We ran GAM on CrB-type ScSi (under uniaxial strain of -2% in the [010] direction) and found that its frequency of the lowest Γ-point optical mode (negative values denote imaginary frequencies) is 229.3 1/cm.
When Sr₆SiGeO₂ in Imm2, no. 44 (1 GPa) is calculated with PET-OMAD-S (machine-learned potential), the frequency of the lowest Γ-point optical mode (negative values denote imaginary frequencies) is 14.60 1/cm.
When Ti2AgNiAl2 in P-6m2 is calculated with GGA-PBEsol, the frequency of the lowest Γ-point optical mode (negative values denote imaginary frequencies) is 92.31 1/cm.
We ran r²SCAN+D3(BJ) on CsCdTlF4 in I4mm and found that its frequency of the lowest Γ-point optical mode (negative values denote imaginary frequencies) is -55.68 1/cm, its one-third of the trace of the high-frequency dielectric tensor is 2.751, its directionally averaged long-wavelength refractive index is 1.659 and its optical birefringence (extraordinary minus ordinary) is 0.006.
When ZnFe₆Ge in P4/mmm, no. 123 (under biaxial strain of +1.6% in the (001) plane, other dimensions fixed) is calculated with SevenNet-0 (machine-learned potential), the frequency of the lowest Γ-point optical mode (negative values denote imaginary frequencies) is 52.50 1/cm.
When Sc₂CdSiN₄ in I-42m, no. 121 (10 GPa) is calculated with r²SCAN, the frequency of the lowest Γ-point optical mode (negative values denote imaginary frequencies) is 146.4 1/cm.
Experiment gives unstrained CuAlO2 (R-3m) an electronic permittivity of 5.1 (single crystal, in the basal plane, fit to refractive-index dispersion from interference fringes). When delafossite CuAlO2 in R-3m (+0.8% uniaxial strain along [11-20]) is calculated with r²SCAN+D4, the frequency of the lowest Γ-point optical mode (negative values denote imaginary frequencies) is 157.3 1/cm, the one-third of the trace of the high-frequency dielectric tensor is 5.253 and the directionally averaged long-wavelength refractive index is 2.292.
When ordered Ge₀.₅Si₂.₅C in Pmm2, no. 25 is calculated with LDA, the frequency of the lowest Γ-point optical mode (negative values denote imaginary frequencies) is 95.44 1/cm.